First-principles data

Cs2NiPdF6 (space group I4/mmm) | r2SCAN+U | maximum on-site magnetic moment 1.70 μ_B | volume magnetization μ_0M 0.00 T | ferromagnetic stabilization energy relative to the lowest competing magnetic order -6 meV per magnetic atom
U4Ru6Ir7 (space group C2/m) | r2SCAN | cell volume per atom 16.0 Å3/atom
potassium calcium chloride (KCaCl3) (space group R3c) | r2SCAN+rVV10 | mass per unit volume 2.14 g/cm^3 | cohesive energy of the solid 4.03 eV per atom [experiment: KCaCl3 (chlorocalcite (orthorhombic), Pnma): density 2.16 g/cm³]
Gd3Pt2AuBi3 (space group P3m1) | r2SCAN | bulk modulus B_0 84 GPa
orthorhombic osmium diboride (space group Pmmn) | r2SCAN | bulk modulus B_0 324 GPa [experiment: bulk modulus 365 GPa]
anti-Th3P4-type La4Sb3 | r2SCAN | bulk modulus B_0 58 GPa
Ni2Al2Si (space group P-3m1) | LDA | cell volume per atom 12.6 Å3/atom
K4Na5Rh2O9 (space group P-1) | r2SCAN | mass per unit volume 3.42 g/cm^3 | formation energy ΔE_cp relative to the most competing phases 110 meV/atom | cohesive energy of the solid 3.51 eV per atom
LiVSi2O6 (space group C2/c) | r2SCANh | cell volume per atom 10.3 Å3/atom [experiment: volume 10.33 Å³/atom (diffraction)]
MoCoB (space group Pnma) | r2SCAN | bulk modulus B_0 329 GPa
K3V5O14 (space group P31m) | r2SCAN+rVV10 | mass per unit volume 3.14 g/cm^3 | formation energy ΔE_cp relative to the most competing phases -8 meV/atom | cohesive energy of the solid 5.63 eV per atom
MnSb2F12 (space group R-3) | r2SCAN+U | ΔH_f -2.60 eV per atom
Li2PtAs2 (space group P2_1/c) | r2SCAN+rVV10 | ΔH_f -0.71 eV per atom
Ba(NH2)2 (space group I4mm) | r2SCAN | calculated direct band gap 3.50 eV
KFeO2 (space group Pna21) | r2SCAN+U | net magnetic moment μ 0.00 μ_B/atom
NaCl-type copper iodide | vdW-DF-cx | mass per unit volume 7.07 g/cm^3 | formation energy ΔE_cp relative to the most competing phases 189 meV/atom [experiment: CuI (F-43m): density 5.63 g/cm³ (298 K)]
TlMn3GaO8 (space group R-3m) | r2SCAN+rVV10 | modulus of rigidity 34 GPa | Young's modulus 88 GPa
LiOH·2H2O (space group P4mm) | r2SCAN+rVV10 | mass per unit volume 1.36 g/cm^3 | cohesive energy of the solid 3.62 eV per atom
BaIn2Se4 (space group I422) | HSE06 | calculated E_gap 2.85 eV [experiment: BaIn2Se4 (Fddd): band gap 2.62 eV (single crystal, 11 K, optical energy gap)]
ZrNi4As2 (space group P4_2/mnm) | PBE | ΔH_f -0.55 eV per atom
Hf3Pd2Si3 (space group Cmcm) | PBE | mass per unit volume 10.37 g/cm^3 | formation energy ΔE_cp relative to the most competing phases 34 meV/atom | cohesive energy of the solid 5.92 eV per atom | electronic DOS g(E_F) 0.37 per eV per atom
NaSmB4O8 (space group P2_12_12), pair: Na Sm | a learned potential | MLIP energy of the most stable alternative ordering relative to the crystal (smallest cells, or any cell if clearly below the crystal, relaxed with the MLIP but not DFT) 2 meV/atom
Rb2BaCrI6 (space group P21) | r2SCAN+rVV10 | calculated E_gap 1.27 eV
Eu3Ga2P4 (space group C2/c) | r2SCAN | ΔH_f -1.06 eV per atom